With rVV10, we obtain for GeBi4Te7 (space group No. 164) a density of 7.169 g/cm³, a mean distance to the nearest neighbour of 3.122 Å, a lattice constant a of 4.459 Å, a lattice constant c of 24.24 Å and a mean distance from the Bi site to its 6 nearest neighbours of 3.217 Å. Experimentally, it has a density of 7.638 g/cm³ (trigonal, from X-ray cell) and a = 4.356, c = 23.928 Å (powder X-ray diffraction).
Calculations on BaFe9As2P3 (space group No. 194) with DFT-PBE yield a largest spin moment on one atom of 1.650 μB.
Calculations on NbTiSiGe (space group Pmmm) with DFT-PBE yield a volume of 16.0 Å³/atom.
With DFT-PBE, we obtain for HfZrO4 (space group Pc) a calculated band gap of 3.88 eV.
With rev-vdW-DF2, we obtain for GeBi2Sb2Te7 (space group No. 156) (remark: doubtful: the gap is so narrow that the bands may be inverted) a hole mass (harmonic mean over directions) of 0.062 m_e.
Calculations on LiTiV2O6 (space group No. 8) (ε_biax = -2.4% in the (100) plane) with DFT-PBEsol yield a net magnetic moment of 0.30 μB/atom.
Calculations on Sc3In2N5 (space group I4/mmm) (+1.5% biaxial strain in the (001) plane, other dimensions held) with DFT-PBE yield a calculated smallest direct gap of 0.446 eV.
With PET-OMat-S (machine-learned potential), we obtain for Hf2MoMnAl2 (space group No. 38) (ε_biax = -1% in the (010) plane) an energy relative to the unstrained cell of 2.829 meV/atom and a mean in-plane stress, positive in tension of -2.704 GPa.
Calculations on PbSiGe2 (space group No. 115) with PET-OMat-S (machine-learned potential) yield a volume of 27.2 Å³/atom.
Calculations on MoFeB8 (space group C2/m) (-0.75% uniaxial strain along [010]) with DFT-PBE yield a calculated band gap of 0.00 eV.
Calculations on Ge2Si3C3Sn2 (space group No. 160) with PET-OMat-S (machine-learned potential) (remark: without LO-TO splitting) yield a highest zone-center phonon frequency of 774 cm-1.
Calculations on c-BAs (ε_biax = -0.5% in the (001) plane) with DFT-PBE yield a density of 5.135 g/cm³, a mean distance to the nearest neighbour of 2.080 Å, a shortest distance from B to its first shell of neighbours of 2.080 Å, a longest distance from B to its first shell of neighbours of 2.080 Å and a strain normal to the (001) plane of 0.243 %. In experiments on unstrained BAs (F-43m), the density is 5.22 g/cm³.
With DFT (LDA), we obtain for AgCuS (space group No. 63) (remark: doubtful: it relaxed to a cell whose proportions differ from the given one's by over 8%) a formation energy of -0.09 eV/atom.
With DFT-PBE, we obtain for SmCr4Al8 (space group I4/mmm) a volume of 15.7 Å³/atom.
With GFN1-xTB (tight binding), we obtain for Ga3AlO6 (space group No. 8) (under uniaxial strain of -2% in the [001] direction) an energy relative to the unstrained cell of 2.561 meV/atom and a uniaxial stress, positive in tension of -3.731 GPa.
Calculations on SnSi3O8 (space group C2/m) (-2% uniaxial strain along [010]) with DFT-PBEsol yield a volume of 8.8 Å³/atom.